With HISS, we obtain for the ordered Ga0.5Al0.5As0.5Sb0.5 (100) surface (Pmm2) (10.5 Å film) a calculated band gap of 1.22 eV.

With SCAN+rVV10, we obtain for the Ag4Al3 (11-20) surface (R-3m) (7.2 Å film) a calculated band gap of 0.00 eV.

With r2SCAN+SOC, we obtain for La4AgZn2Al (R-3m) a calculated band gap of 0.00 eV.

Calculations on a (11-20) film of Mo2C (about 10 Å thick, with W for the outermost Mo) with vdW-DF3-opt2 yield a calculated band gap of 0.00 eV.

Calculations on the (110) surface of α-PbO2-type SnO2 (Pbcn) (11.0 Å film) with BEEF-vdW yield a calculated band gap of 1.32 eV. Experiment gives SnO2 (Pbcn) a band gap of 3.74 eV (film, optical transmission).

With TM, we obtain for Sn3Te2S2 (P-1) a calculated band gap of 0.00 eV.

Calculations on the ordered Cd0.6Hg0.2Zn0.2S (11-20) surface (R3m) (8.1 Å film) with HSE06 yield a calculated band gap of 2.41 eV.

Calculations on the MgLa2Y (100) surface (C2/m) (7.8 Å film) with HISS yield a calculated band gap of 0.00 eV.

With PBEsol+DMFT, we obtain for Sc2RuIn (P4/mmm) a calculated band gap of 0.00 eV.

With HISS, we obtain for the Mg4In3 (0001) surface (P63/m) (5.3 Å film) a calculated band gap of 0.00 eV.

With SCAN+rVV10, we obtain for LiAgLu2Te4 (P2/m) a calculated band gap of 0.82 eV.

With HSE06, we obtain for ordered Ba0.5Sr0.5SnN2 (I-4) a calculated band gap of 2.37 eV.

Calculations on the BaBF5 (100) surface (Pmn21) (9.9 Å film) with HSE06 yield a calculated band gap of 8.47 eV.

With HSE06, we obtain for the Ba2CaS3 (100) surface (Immm) (8.6 Å film) a calculated band gap of 3.12 eV.

With HSE06, we obtain for ZrSc3Co8Al4 (Pm-3m) a calculated band gap of 0.00 eV.

With HSE06@PBE, we obtain for K3CdH5 (I4/mcm) a calculated band gap of 4.58 eV.

With PBEsol+D3, we obtain for the fluorite-type AuAl2 (311) surface (9.1 Å film) a calculated band gap of 0.00 eV. Experiment gives bulk AuAl2 (Fm-3m) a band gap of 0 eV (a metal, no gap).

With TASK, we obtain for Ti2Al3 (I4/mmm) a calculated band gap of 0.00 eV.

With HSE06, we obtain for the Au3Ge2 (010) surface (P-1) (21.0 Å film) a calculated band gap of 0.00 eV.

With HISS+SOC, we obtain for the BiIn3S6 (010) surface (P21/m) (3.9 Å film) a calculated band gap of 2.72 eV.

With HISS, we obtain for the (311) surface of L12 CrPt3 (Pm-3m) (4.7 Å film) a calculated band gap of 0.00 eV.

Calculations on ScAl5As5Se (P1) with HISS yield a calculated band gap of 0.00 eV.

With BLYP, we obtain for a film with its surfaces parallel to the (101) planes of TiAg (about 14 Å thick) a calculated band gap of 0.00 eV.

Calculations on the YNiAl3 (001) surface (Pnma) (5.3 Å film) with HSEsol yield a calculated band gap of 0.00 eV.

With PBEsol+DMFT, we obtain for the Ni5SnAs2 (001) surface (Immm) (16.7 Å film) a calculated band gap of 0.00 eV.

With HSE06, we obtain for Cs2SnBrCl3I2 (Fmm2) a calculated band gap of 2.35 eV.

Calculations on InAl2N3 (Pmn21) with HSE06 yield a calculated band gap of 2.53 eV.

With HSEsol, we obtain for the Ta3Mo4Cr (110) surface (P4/mmm) (4.5 Å film) a calculated band gap of 0.00 eV.

With HSE06, we obtain for the Ca3Mg2Ag (110) surface (P4/mmm) (10.5 Å film) a calculated band gap of 0.00 eV.

With HISS, we obtain for CuS (F-43m) a calculated band gap of 0.00 eV.

With rev-vdW-DF2, we obtain for a two-dimensional structure of InSiTe3 (P-31m) (1 layer) a calculated band gap of 0.81 eV.

With HISS, we obtain for RhSbS3 (P21/m) a calculated band gap of 0.99 eV.